Calculated properties

PBEsol gives intermetallic MnZn3 (P-6m2) (remark: not the ground state) a D(E) averaged from about 0.2 eV below to about 0.2 eV above E_F of 0.540 states/eV per atom, a mean Fermi velocity ⟨v_F⟩ of 4.271 10⁵ m/s, a degree of spin polarisation around E_F of -22.46 %, a largest atomic spin magnetic moment of 1.902 μ_B and an energy difference ΔE with respect to the P63/mmc phase of 59.29 meV atom⁻¹. As measured, MnZn3 (α) has an ordered moment of 2.5 μB (for Mn, neutron diffraction).
PBE gives intermetallic MgAu2Al (P63/mmc) a volume per atom of 18 Å³/atom.
PBEsol predicts that potassium beryllium antimonide (KBeSb) (P63/mmc) has a m_h* (harmonic average over directions) of 0.277 m0, a polycrystalline shear modulus in the Voigt-Reuss-Hill approximation of 24.64 GPa, a modulus of elasticity (Hill average) of 59.28 GPa, a ν_VRH of 0.203 and a polycrystalline longitudinal sound velocity of 4.365 km/s.
HSE06@PBE predicts that a sheet of Sb2SeTe2 (+1% uniaxial strain along a shortest lattice vector) has a calculated band gap E_g of 0.9 eV.
r2SCAN gives strontium indium manganese oxide (Sr2InMnO5) (Ima2) a net spin moment of 0.0 μB per atom.
r2SCAN gives indium gallium aluminum nitride (In2GaAlN4) (Cm) a volume per atom of 13 Å³/atom.
r2SCAN gives TiNiGe2 (Pmn21) (-1.5% biaxial strain in the (001) plane) a volume per atom of 14 Å³/atom.
r2SCAN gives Co (Fm-3m) a D(E) averaged from about 0.2 eV below to about 0.2 eV above E_F of 0.647 states/eV per atom, a mean Fermi velocity ⟨v_F⟩ of 5.390 10⁵ m/s, a degree of spin polarisation around E_F of -60.78 % and a largest atomic spin magnetic moment of 1.880 μ_B. Experiment gives Co (cubic close-packed (fcc), nanocrystalline, Fm-3m) an ordered moment of 1.8 μB (film, 21.6 nm, for Co, 300 K, SQUID magnetometry).